Compound, Symmetry, Case, Theory, Result, measured
cubic Tl2SCl6, Fm-3m, on the lattice of Cs2SCl6, DD-r²SCANH, calculated energy gap 3.81 eV, -
trigonal HgMg5S2Te4, P3m1, -, HISS, calculated Eg^dir 1.836 eV, -
trigonal Zn5CdTe6, P3m1, -, r²SCANh, calculated Eg^dir 2.013 eV, -
trigonal PdIrBaO6, P312, -2.4% biaxial strain in the (0001) plane, r²SCAN+SOC, maximum atom-resolved spin moment 1.312 μB; maximum absolute m_orb over all atomic sites 0.053 μB, -
tetragonal SnPd5Y, P4/mmm, -, DFT-PBEsol, bulk modulus B 143 GPa, -
trigonal SnAgRbCl6, P312, on the lattice of CsAgSnCl6, DSH, calculated energy gap 6.05 eV, -
monoclinic MnBaSO, P2_1/m, -, CHGNet 0.3.0 (machine-learned potential), volume 21.5 Å^3/atom, -
tetragonal AlCs2Br5, P4/mmm, -, PBEsol+D3(BJ), E_form -1.77 eV atom⁻¹, -
triclinic Hg6S2TeSe3, P1, -, DFT (r2SCAN), mass density 7.728 g/cc; mean distance to the closest neighbouring atom 2.617 Å; unit-cell parameter a 7.534 Å; cell parameter along the b axis 7.536 Å; lattice constant c 7.551 Å; mean Se–neighbor distance (4 nearest neighbors) 2.685 Å, -
chalcostibite CuSbS2, -, +1.2% biaxial strain in the (100) plane, hybrid DFT (HSE06), calculated Eg^dir 1.480 eV, "unstrained CuSbS2 (Pnma): smallest direct gap = 1.6 eV (300 K, optical absorption)"
chalcopyrite SnZnN2, -, -, PBEsol+SOC, E_form -0.05 eV atom⁻¹, -
Ga4AlN4P, R3m, -, PET-OMAD-S (machine-learned potential), volume 12.7 Å^3/atom, -
rhombohedral SnMg2GeO6, R3, -, DFT (r2SCAN), mass density 5.333 g/cc; mean distance to the closest neighbouring atom 1.950 Å; unit-cell parameter a 5.115 Å; lattice constant c 13.85 Å; mean Ge–neighbor distance (6 nearest neighbors) 1.921 Å; mean Sn–neighbor distance (6 nearest neighbors) 2.068 Å, -
Ti6GeSi2, P-62m, -, TM, E_form -0.76 eV atom⁻¹, -
tetragonal Ag2ZnSc, P4mm, -, DFT-PBEsol, bulk modulus B 99 GPa, -
GaAlB2Sb4, Pmm2, +3% biaxial strain in the (001) plane, DFT (r2SCAN), distance from antimony to the furthest atom in its first coordination sphere 2.630 Å; (001) out-of-plane strain -2.094 %, -
monoclinic Zn6Se5O, Pm, on the lattice of Zn6S5O, hybrid DFT (HSE06), calculated Eg^dir 1.235 eV, -
monoclinic MgGeO3, P2_1/m, -, rev-vdW-DF2, volume 12.2 Å^3/atom, "MgGeO3 (C2/c): volume = 10.88 Å³/atom (293 K, diffraction)"
tetragonal ZnCdMg2O4, P-4m2, "+1% uniaxial strain along [001], other dimensions held", M06-SX, calculated Eg^dir 3.149 eV, -
monoclinic Y2Se3, P2_1/m, -, DFT-PBEsol, mass density 4.863 g/cc; mean distance to the closest neighbouring atom 2.782 Å; unit-cell parameter a 7.059 Å; cell parameter along the b axis 4.079 Å; lattice constant c 9.836 Å; lattice parameter β (conventional cell) 90.51 deg, Y2Se3 (Fddd): density = 5.13 g/cm³
monoclinic YNa2AsO4, P2/m, -, optB86b-vdW, hole effective mass (harmonic mean over directions) 1.046 m₀, -
SrH2GeO2BrCl, Cm, -, hybrid DFT (HSE06), calculated energy gap 3.80 eV, -
triclinic GaHg2CuTe2SeS, P1, -, DFT (r2SCAN), E_form -0.33 eV atom⁻¹, -
monoclinic GaSeF, P2_1/m, -, DFT (LDA), calculated energy gap 2.23 eV, -